NaAgFBr (R3m)
functional: DFT-PBEsol
remark: doubtful
static ε_r: 11

HfNiSi (F-43m)
functional: DFT-PBEsol
remark: doubtful
static ε_r: 24

2H-WSSe, ε_biax = +1% in the (0001) plane
functional: PBE+D3(BJ)
static ε_r: 13

Sn3Si2GeS12 (P2), at 2.5 GPa
functional: DFT (r2SCAN)
static ε_r: 10

tetragonal ordered Ga0.4Al0.6As (I-4m2), ε_biax = -0.8% in the (001) plane
functional: DFT-PBE
remark: doubtful
static ε_r: 13

zircon-type ScPO4 (I41/amd), -1% biaxial strain in the (001) plane
functional: DFT-PBE
static ε_r: 12

zinc blende ZnS, under uniaxial strain of -1% in the [110] direction
functional: DFT-PBE
static ε_r: 9
experiment: ZnS (sphalerite, F-43m): static permittivity = 8.32 (single crystal, clamped (constant strain))

zinc blende germanium carbide (F-43m), ε_biax = +3% in the (001) plane
functional: DFT-PBEsol
static ε_r: 11

tetragonal NaH2N (P42/ncm)
functional: PBE+D3(BJ)
static ε_r: 7

α-hexaboron monoxide, under uniaxial strain of -1.6% in the [1-100] direction
functional: DFT-PBEsol
static ε_r: 6

vacancy-ordered double perovskite dipotassium hexabromoplatinate (Fm-3m)
functional: DFT-PBE
remark: doubtful
static ε_r: 11

vacancy-ordered double perovskite rubidium hexabromostannate(IV) (Fm-3m), at 1 GPa
functional: DFT-PBEsol
remark: doubtful
static ε_r: 8

trigonal Mg2ZnO3 (P-3m1), under uniaxial strain of -2.4% in the [0001] direction
functional: DFT-PBE
static ε_r: 15

Mg3Al2N4 (C2/c), -2.25% biaxial strain in the (010) plane
functional: DFT-PBEsol
static ε_r: 15

columbite titanium(IV) oxide
functional: DFT-PBEsol
static ε_r: 66
experiment: TiO2 (phase not stated): static permittivity = 85 (at 1 MHz)

tetragonal ordered Hf0.5Zr0.5O2 (P-4m2), under uniaxial strain of -1% in the [001] direction
functional: DFT-PBEsol
static ε_r: 50
experiment: Hf0.5Zr0.5O2 (orthorhombic Pca2_1 (ferroelectric), Pca21): static permittivity = 32 (film, 10 nm, 300 K, capacitance-electric field measurement)

trigonal SiO2 (silicon(IV) oxide) (P3121), ε_biax = +3.6% in the (0001) plane
functional: DFT (r2SCAN)
static ε_r: 4
experiment: unstrained SiO2 (quartz, P3121): static permittivity = 4.3 (293 K)

B1 burnt lime
functional: DFT-PBEsol
static ε_r: 16
experiment: static permittivity = 12 (NaCl type)

BaCd2P2 (P-3m1), +1.6% biaxial strain in the (0001) plane
functional: DFT-PBE
remark: doubtful
static ε_r: 25

hexagonal La2O3 (P-3m1), +1% biaxial strain in the (0001) plane
functional: DFT-PBE
static ε_r: 33
experiment: unstrained La2O3 (P-3m1): static permittivity = 30 (approximate value)

trigonal GaAl2N3 (P3m1)
functional: DFT (r2SCAN)
static ε_r: 9

ZrPtGe (F-43m)
functional: DFT-PBEsol
static ε_r: 21

rutile hafnium(IV) oxide
functional: DFT-PBEsol
static ε_r: 26
experiment: HfO2 (phase not stated): static permittivity = 24

RbCl (Pm-3m), +3.6% uniaxial strain along [110]
functional: DFT-PBE
static ε_r: 11
experiment: unstrained RbCl (Fm-3m): static permittivity = 4.91 (298 K, at 5 kHz)